Simulation summary

trigonal Lu₂CuAl₃ (space group No. 156) by PBEsol -> calculated band gap 0.0 eV
BaSrHf2O6 (space group R3) by MS0 (remark: doubtful) -> directionally averaged hole effective mass (harmonic mean) 3.163 m0
orthorhombic Ca₂CuO₃ (space group No. 71), -3% uniaxial strain along [100] by r2SCAN -> a-axis lattice constant 3.150 Å, unit cell dimension b 3.794 Å, cell length c 12.15 Å, mass density 4.383 g/cm3, mean NN distance 2.053 Å, shortest bond length from Cu to its first coordination sphere 1.897 Å; vs experiment: Ca2CuO3 (Immm): a = 3.259, b = 3.779, c = 12.239 Å (diffraction, on the paper's own axes); unstrained Ca2CuO3 (Immm): density = 4.21 g/cm³ (single crystal, X-ray density)
monoclinic MgCdZn₂SeS₃ (space group No. 8) by HSE06 -> mean separation ⟨d⟩ between selenium and its 4 closest neighbors 2.527 Å, mean separation ⟨d⟩ between sulfur and its 4 closest neighbors 2.432 Å
orthorhombic AgIn₂NiBi₂ (space group No. 22) by MACE-MPA-0 (machine-learned potential) -> mean atomic volume 23 Å³ per atom
VMoNbS6 (space group Cm), +2% biaxial strain in the (001) plane, other dimensions held by MGGAC -> density of electronic states g(E) within roughly 0.2 eV on either side of the Fermi level 0.409 states/eV per atom
orthorhombic TaW₃ (space group No. 63) by r2SCAN+SOC -> heat of formation -0.1 eV atom⁻¹
orthorhombic RbAuSeS (space group No. 26) by r2SCAN -> heat of formation -0.7 eV atom⁻¹
laitakarite (Bi₄Se₃), -4.5% uniaxial strain along [1-100] by HSE06+D3(BJ) -> calculated band gap 0.0 eV
orthorhombic MgPtPdGa (space group No. 47) by MACE-MPA-0 (machine-learned potential) -> incompressibility 132 GPa
cubic Ba₂IrNiO₆ (space group No. 225) by HSE06 (remark: doubtful: it includes the strain energy of another functional's geometry) -> heat of formation -1.8 eV atom⁻¹
rhombohedral ZnIn₂SiO₆ (space group No. 146) by PBEsol -> calculated band gap 1.9 eV
orthorhombic W₂Cr₃Fe (space group No. 38) by r2SCAN+rVV10 -> mean atomic volume 13 Å³ per atom
trigonal Pt₅S₃Se₅Te₂ (space group No. 156), -3% biaxial strain in the (0001) plane by r2SCAN+D3(BJ) -> softest optical mode frequency at q = 0 (negative if unstable) 10.60 cm-1
trigonal W₃MoS₂Se₆ (space group No. 156), +1.5% biaxial strain in the (0001) plane by HISS -> calculated Eg (direct) 0.843 eV
Sn3Ge2Si (space group P3m1) by OFR2 (remark: doubtful: it includes the strain energy of another functional's geometry) -> heat of formation 0.1 eV atom⁻¹
tetragonal Hf₄CN (space group No. 119) by AM05 -> density of electronic states g(E) within roughly 0.2 eV on either side of the Fermi level 0.394 states/eV per atom
monoclinic MgMn₃SeSTe₂ (space group No. 6) by PBEsol (remark: not the ground state) -> ΘD (elastic) 180.8 K
monoclinic Pb₄P₂IBr (space group No. 10) by PBEsol+SOC -> calculated band gap 0.0 eV
Rb2AsPS4 (space group P1) by MS2 (remark: doubtful) -> electron effective mass 1.24 m0
hexagonal Zr₃RhIn₃Ge₂ (space group No. 189) by r2SCAN -> mean atomic volume 20 Å³ per atom
ScAg4Al (space group F-43m) by SevenNet-0 (machine-learned potential) -> incompressibility 101 GPa
rhombohedral CdHg₃Te₄ (space group No. 160) by r2SCAN -> mean atomic volume 35 Å³ per atom
orthorhombic ScGe (space group No. 63), +4.5% shear strain between [001] and [100] by r2SCAN+SOC -> density of electronic states g(E) within roughly 0.2 eV on either side of the Fermi level 0.473 states/eV per atom, average vF 4.705 10⁵ m/s, ΔE vs. the undeformed cell 12.55 meV atom⁻¹, shear stress component 4.708 GPa
tetragonal YPd₅Si (space group No. 123) by r2SCAN -> bulk resistivity at room temperature 6 uOhm cm
tetragonal CdGa₂SiAs₄ (space group No. 121) by HSE06 -> mean atomic volume 23 Å³ per atom
tetragonal Hg₄S₂SeTe (space group No. 115) by r2SCAN -> mean atomic volume 29 Å³ per atom
HfNbSe3Te (space group P3m1) by optB88-vdW -> mean atomic volume 26 Å³ per atom
hexagonal NbRu₃ (space group No. 194) by HSE06 (remark: without LO-TO splitting) -> highest phonon wavenumber at q = 0 (without LO–TO splitting) 219 cm-1
tetragonal Sr₂Ca₂Bi₂S (space group No. 139) by LDA (VWN) -> calculated band gap 0.5 eV
AsOF (space group Pna21) by G0W0+BSE -> binding energy Eb of the lowest-energy direct exciton 1.433 eV, energy of the first bright exciton 5.259 eV, refractive index at 589 nm including excitonic effects 1.768
tetragonal CuAlTe₂ (space group No. 122) by PET-OMat-S (machine-learned potential) -> heat of formation -0.3 eV atom⁻¹